Simulation summary

compound; symmetry; system; experiment; method; remark; result
U2Ni3Al; P6_3/mmc, #194; -; -; r²SCAN; doubtful; average volume per atom 15 A^3/atom
TiRuO4; C2/m; -; -; r²SCAN; -; E_f -2.1 eV per atom
Ba4GaTaO8; Cmmm, #65; -; -; PBEsol; -; median optical transition energy 8.222 eV
Ba2ScTaO6; P4/mmm; -1.5% uniaxial strain along [001]; unstrained Ba2ScTaO6 (Fm-3m): band gap 4.66 eV (powder, diffuse reflectance); r²SCAN; -; theoretical band-gap energy 1.5 eV